Computed values

AlPS2Se2 (P1, triclinic); r²SCAN; average volume per atom 25 Å³ per atom
Rh4NiAl5 (P4/mmm, tetragonal); PET-OMat-S (machine-learned potential) (remark: without LO-TO splitting); highest optical phonon frequency at Γ 386 cm⁻¹
double perovskite Sr2NiWO6 (I4/m, tetragonal), +1% strain applied along the [001] axis; r²SCAN; calculated E_gap 2.2 eV [lab value: Sr2NiWO6 (I4/m): optical gap 3.17 eV (from a Tauc plot for direct transitions, at room temperature, by diffuse reflectance, on a powder)]
Mn2RhSe4 (C2/m, monoclinic), moments aligned ↑↑↓; WC; magnetic moment 0.2 μB per atom
PbSiO3 (Pm-3m, cubic); HSE06; calculated E_gap 2.8 eV
NiAl2 (Fm-3m), on the lattice of NiSi2; PET-OMat-S (machine-learned potential); longitudinal wave velocity of the polycrystalline aggregate 7.336 km s⁻¹; isotropic aggregate V_S 2.857 km s⁻¹; Debye temperature Θ_D from the average sound velocity 406.7 K
BaAuO2 (Cmmm, orthorhombic); LDA (remark: doubtful: it includes the strain energy of another functional's geometry); ΔH_f -1.5 eV/atom
WSe2 (P-6m2, hexagonal), shear strain of +3.6% between the [11-20] and [1-100] directions; GFN1-xTB (tight binding) (remark: doubtful); electron effective mass 0.65 mₑ
Zr4InBi (Cmmm, orthorhombic), +3% (100) biaxial strain; HSE06; density of states within about 0.2 eV of the Fermi energy 0.365 states/eV per atom
Ba2AlP2 (Cmc21, orthorhombic); r²SCAN (remark: doubtful); density of states within about 0.2 eV of the Fermi energy 0.315 states/eV per atom
CF2OS (P21/c), -1.5% biaxial strain in the (010) plane; r2SCAN+D3(BJ); strain energy E_s 0.516 meV atom⁻¹; average in-plane normal stress (+ tensile, − compressive) -0.381 GPa
Rb2NaLaF6 (I4/m, tetragonal); r²SCAN; average volume per atom 19 Å³ per atom
Co2Pt2Ni3 (Cm, monoclinic); HSE06; density of states within about 0.2 eV of the Fermi energy 0.295 states/eV per atom; spin polarization near E_F -13.66 %; highest spin magnetic moment among all atomic sites 2.385 μ_B
Cd2Hg3S2Se3 (Cm, monoclinic), -2.4% (100) biaxial strain; B1WC; calculated direct band gap 0.484 eV
Na2CuF4 (P21/c, monoclinic), +2.4% (010) biaxial strain; vdW-DF; magnetic moment 0.1 μB per atom
Au3InBi (P3m1, trigonal); LAK; calculated E_gap 0.0 eV